Computed values

In2GaAl2Sb5 [R3m, rhombohedral] (under an applied pressure of 1 GPa) was studied in LDA, where its volume equals 29.8 Å³ per atom.
Within PBEsol, HfZrGeP [R3m, rhombohedral] is found to have a volume of 18.8 Å³ per atom.
Within PET-OMAD-S (machine-learned potential), BeAg2SnTe3Se [P1, triclinic] is found to have a volume of 27.9 Å³ per atom.
Ba2Pd2SiGe5 [Amm2, orthorhombic] was studied in HISS, where its volume equals 21.1 Å³ per atom.
Ta2NbRu6Pt3 [C2/m, monoclinic] (under an applied pressure of 4 GPa) was studied in r²SCAN, where its volume equals 14.6 Å³ per atom.
Within PBEsol, ScZnPO [P4/nmm] is found to have a volume of 14.3 Å³ per atom.
Ba2NCl [R-3m, rhombohedral] was studied in rSCAN, where its volume equals 27.6 Å³ per atom.
Within SG4, Nb3CoAl3Si2 [P-62m, hexagonal] is found to have a volume of 14.4 Å³ per atom.
YLuVAsO8 [I-4m2, tetragonal] was studied in LDA+U, where its volume equals 12.6 Å³ per atom.
NaLiTe [P4/nmm, tetragonal] was studied in LDA, where its volume equals 23.3 Å³ per atom. As measured, NaLiTe (Pnma) has a volume of 25.07 Å³/atom (diffraction).
Sr3Ga3Ge2SbO14 [P321, trigonal] (+3% equibiaxial strain in (0001)) was studied in SevenNet-l3i5 (machine-learned potential), where its volume equals 14.6 Å³ per atom.
BaSrS2O8 [R-3, rhombohedral] was studied in AM05, where its volume equals 14.7 Å³ per atom.
Within PBEsol, SbGaPAs [R3m] is found to have a volume of 26.6 Å³ per atom.
LiAt [F-43m] was studied in PBEsol, where its volume equals 35.0 Å³ per atom.
Within PET-MAD-S 1.6 (machine-learned potential), Pb4SnTe5 [R-3m] is found to have a volume of 34.6 Å³ per atom.
NaCdPO4 [I-4, tetragonal] (-1.5% equibiaxial strain in (100)) was studied in r²SCAN, where its volume equals 15.2 Å³ per atom. In experiments on unstrained NaCdPO4 (Pna21), the volume is 12.71 Å³/atom (diffraction).
Within LDA, KSrSb [F-43m, cubic] is found to have a volume of 39.6 Å³ per atom.
Sn3Si5GeC3 [Cm, monoclinic] (+1.5% equibiaxial strain in (001)) was studied in r2SCAN+D3(BJ)-ATM, where its volume equals 18.6 Å³ per atom.
ordered LiSe0.75S0.25 [P3m1, trigonal] was studied in MACE-MPA-0 (machine-learned potential), where its volume equals 19.1 Å³ per atom.
Within EAM (force field), TiAgAl3 [P3m1] is found to have a volume of 19.9 Å³ per atom.
Within r²SCAN, V7Rh [Im-3m, cubic] is found to have a volume of 13.2 Å³ per atom.
Within PBEsol+U, MgTiO3 [R32, rhombohedral] is found to have a volume of 10.9 Å³ per atom. Measurements on MgTiO3 (R-3) find a volume of 10.25 Å³/atom (diffraction).
Ag2Sn [C2/c] was studied in SevenNet-l3i5 (machine-learned potential), where its volume equals 20.5 Å³ per atom.
Within r²SCAN, InGa5BAs7 [R3m, rhombohedral] (+1.5% uniaxial strain parallel to [0001]) is found to have a volume of 22.5 Å³ per atom.